Simulation summary

Ga2Al2Te3Se3 [No. 8] was studied in r2SCAN+rVV10 (remark: doubtful), where its electron effective mass equals 0.36 m_0.
Rb2KTlCl4 [No. 10] was studied in DFT-PBEsol, where its electron effective mass equals 0.62 m_0.
LaPdP [P63/mmc] was studied in vdW-DF3-opt2, where its atomic volume equals 20.9 Å^3/atom.
Within r2SCAN+D3(BJ), Au2AsPSe8 [No. 5] is found to have an electron effective mass of 0.61 m_0.
Within DFT-PBEsol, Li2Ag2TiSe4 [No. 21] is found to have a hole eff. mass (directional harmonic avg.) of 0.603 m_0.
GdAuSTe [No. 166] was studied in MS-B86bl (remark: doubtful: it includes the strain energy of another functional's geometry), where its heat of formation equals -1.13 eV atom⁻¹.
Ti3W3Au2 [No. 155] was studied in MS-PBEl, where its electronic DOS in a window of about ±0.2 eV centered on the Fermi energy equals 0.926 states/eV per atom.
LaCuO2 [Pmma] was studied in DFT (LDA), where its atomic volume equals 15.2 Å^3/atom. Experiment gives LaCuO2 (R-3m) a volume of 18.10 Å³/atom (diffraction).
Within DFT (r2SCAN), MoSbF6 [No. 148] is found to have a calculated energy gap of 2.26 eV.
Within DFT (r2SCAN), Y6WO12 [No. 148] (-1.5% equibiaxial strain in (11-20)) is found to have an atomic volume of 13.3 Å^3/atom. As measured, unstrained Y6WO12 (R-3) has a volume of 13.45 Å³/atom (diffraction).
CaPtP [P63/mmc] was studied in PET-OMAD-S (machine-learned potential), where its elastic constant C44 equals 35.41 GPa, its Poisson's ratio (Hill) equals 0.298, its vL (polycrystal) equals 4.510 km/s, its shear sound speed (polycrystalline) equals 2.420 km/s and its Debye temperature derived from elastic moduli equals 298.8 K.
Sc4SiO8 [No. 12] was studied in DFT (r2SCAN), where its hole eff. mass (directional harmonic avg.) equals 1.958 m_0.
Within DFT-PBEsol, HfRhPdCu [No. 47] is found to have an electronic DOS in a window of about ±0.2 eV centered on the Fermi energy of 0.209 states/eV per atom, an average band velocity magnitude at EF of 3.569 10⁵ m/s, a polycrystalline shear modulus in the Voigt-Reuss-Hill approximation of 93.74 GPa, a VRH-averaged elastic modulus E of 243.7 GPa, a Poisson's ratio (Hill) of 0.300 and a vL (polycrystal) of 5.046 km/s.
Within r2SCAN+SOC, MgTa2C [No. 166] is found to have an atomic volume of 15.7 Å^3/atom.
Hf2RuCu [No. 225] (uniaxially strained by +1.6% along [110]) was studied in WC, where its calculated energy gap equals 0.00 eV.
Within TPSS, Ca2CuO2Br [No. 166] (remark: doubtful: it includes the strain energy of another functional's geometry) is found to have a heat of formation of -2.15 eV atom⁻¹.
Within DFT-PBEsol, MgZn4O5 [No. 166] is found to have a heat of formation of -1.64 eV atom⁻¹.
TaHf2W3 [P4/mmm] was studied in DFT-PBEsol, where its heat of formation equals 0.10 eV atom⁻¹.
HfNb2Mo [No. 123] (sheared by +3% between the [001] and [100] axes) was studied in PET-OMAD-S (machine-learned potential), where its strain energy per atom equals 1.834 meV per atom and its stress in shear equals 1.113 GPa.
Within rVV10, RhClBr2 [No. 12] is found to have an electron effective mass of 1.08 m_0.
RbScIn2I6 [R3] was studied in PET-MAD-S 1.6 (machine-learned potential) (remark: without LO-TO splitting), where its maximum zone-center phonon frequency (no LO-TO splitting) equals 183 cm-1.
Cd2Mg3S2Te3 [R3m] was studied in DFT (r2SCAN), where its frequency of the lowest Γ-point optical mode (negative values denote imaginary frequencies) equals 24.12 cm-1.
Within hybrid DFT (HSE06), TaRhAgCu [No. 216] is found to have an electronic DOS in a window of about ±0.2 eV centered on the Fermi energy of 0.756 states/eV per atom and an average band velocity magnitude at EF of 3.411 10⁵ m/s.
Within PBEsol+DMFT, CoNiTe4 [No. 10] is found to have a largest paramagnetic-state d-shell local moment at long times of 0.076 μB, a maximum short-time (τ = 0) d-shell moment of 1.326 μB and a quasi-particle mass in units of the bare band mass of 1.120.
SrIn2O4 (strontium indate) [No. 40] was studied in DFT-PBEsol, where its calculated lowest direct band-gap energy E_dir equals 1.295 eV. In experiments on SrIn2O4 (orthorhombic, Pnma), the band gap is 3.8 eV (powder, UV-vis diffuse reflectance).
Within DFT-PBEsol, ScAgO2 [No. 194] (+1% equibiaxial strain in (0001)) is found to have a frequency of the lowest Γ-point optical mode (negative values denote imaginary frequencies) of 38.11 cm-1, an average κL at room temperature of 18.36 W/mK, an in-plane (⊥ c) lattice thermal conductivity at room temperature of 14.84 W/mK, a c-axis lattice thermal conductivity at room temperature of 25.41 W/mK and a lattice thermal conductivity (κxx + κyy + κzz)/3 at room temperature with one isotope per element of 18.44 W/mK.
Within DFT (r2SCAN), MgTi2C [No. 160] is found to have a resistivity–mean free path product in the basal plane of 11.68 10⁻¹⁶ Ω m² and a ρλ along the c-axis of 29.59 10⁻¹⁶ Ω m².
Mg2Si2P3Bi [C2] was studied in DFT (r2SCAN) (remark: doubtful), where its static dielectric constant ε0 equals 12.3.
CaAl2Cu4 [I4/mmm] was studied in PET-OMAD-S (machine-learned potential) (remark: without LO-TO splitting), where its maximum zone-center phonon frequency (no LO-TO splitting) equals 455 cm-1.
PtPdAgGa [No. 99] was studied in PET-OMat-S (machine-learned potential), where its elastic constant C44 equals 56.43 GPa, its Poisson's ratio (Hill) equals 0.351, its vL (polycrystal) equals 3.989 km/s, its shear sound speed (polycrystalline) equals 1.913 km/s and its Debye temperature derived from elastic moduli equals 255.6 K.
Within DFT-PBEsol, Sn2C [I-4m2] is found to have an atomic volume of 21.5 Å^3/atom.
Within PET-MAD-S 1.6 (machine-learned potential), Ta2W4Mo [R-3m] (+0.8% uniaxial strain along [0001]) is found to have a frequency of the lowest Γ-point optical mode (negative values denote imaginary frequencies) of 114.8 cm-1.